Computed values

| formula | space group | case | functional | V/N [Å3/atom] | experiment |
|---|---|---|---|---|---|
| SO2 | Fm-3m | - | DFT-LDA | 9.3 | SO2 (Aea2): volume 18.45 Å³/atom (143 K, diffraction) |
| Ti2Pd2GaSb | Ama2 | at 10 GPa | PET-OMat-S+D3(BJ) (machine-learned potential) | 17.1 | - |
| WCo2Ni | P4/mmm | - | SevenNet-0 (machine-learned potential) | 11.8 | - |
| Pt2Pd3Si4 | P3m1 | at 10 GPa | PBEsol+SOC | 14.9 | - |
| C18H10F6 | P-1 | under 2 GPa | DFT-LDA | 8.4 | C18H10F6 (P-1) at ambient pressure: volume 10.45 Å³/atom (183 K, diffraction) |
| C36H30Te6 | P-1 | - | r²SCAN+D3(BJ) | 12.1 | - |
| BiCu3 | I4/mmm | - | r2SCAN meta-GGA | 15.7 | - |
| alpha-Ti | P63/mmc | - | rSCAN | 17.2 | volume 17.66 Å³/atom (diffraction) |
| CuMnLaP2 | F222 | - | DFT (PBEsol) | 16.2 | - |
| Zr3TiS4Se4 | P3m1 | +1% axial strain in the [1-100] direction | r²SCAN+D3(BJ) | 23.3 | - |
| Ga3Ru2Y2 | C2/m | - | SevenNet-l3i5 (machine-learned potential) | 19.0 | - |
| C4H6N4O3Se2 | P-1 | -2.4% biaxial strain in the (100) plane | r²SCAN+D3(BJ)-ATM | 11.0 | - |